First-principles data

| formula | symmetry | measured | functional | remark | ΔHf [eV/atom] |
|---|---|---|---|---|---|
| WSnSSe3 | Cm | - | rev-vdW-DF2 | - | -0.34 |
| C11H20N2S3 | P1 | - | r2SCAN+D3(BJ) | doubtful: it includes the strain energy of another functional's geometry | -0.14 |
| Sn3Se4Te2 | P-6m2 | - | r2SCAN+D3(BJ) | - | -0.12 |
| Pb3SnHg2Te6 | P3m1 | - | PET-OMat-S (machine-learned potential) | - | -0.24 |
| Zr2Sn | P6_3/mmc | - | BEEF-vdW | doubtful: it includes the strain energy of another functional's geometry | -0.44 |
| YZn2Al | Cmcm | - | PBEsol | - | -0.43 |
| NbAgGe2 | P4/nmm | - | LAK | - | -0.05 |
| Nb6AgPd3 | Amm2 | - | MS0 | - | -0.20 |
| Cd3Mg2Cu2As4 | P-3m1 | - | SCAN | doubtful: it includes the strain energy of another functional's geometry | -0.15 |
| In3S4 | C2/m | - | PBEsol | - | -0.56 |
| ordered Ge0.5Si0.5C | R3m | - | r2SCAN+rVV10 | - | 0.25 |
| B3Al5As3Sb5 | R3m | - | PBEsol | - | 0.14 |
| C20H10Br8O4 | P-1 | - | LDA | doubtful: it includes the strain energy of another functional's geometry | -0.19 |
| lithium monouranate (Li2UO4) | Cmmm | Li2UO4 (Pnma): formation enthalpy -1970 kJ/mol (298.15 K, solution calorimetry) | SevenNet-l3i5 (machine-learned potential) | - | -2.65 |
| PuSbTe | P4/nmm | - | PBEsol | - | -0.96 |
| NbLi7 | Fm-3m | - | WC | - | 0.44 |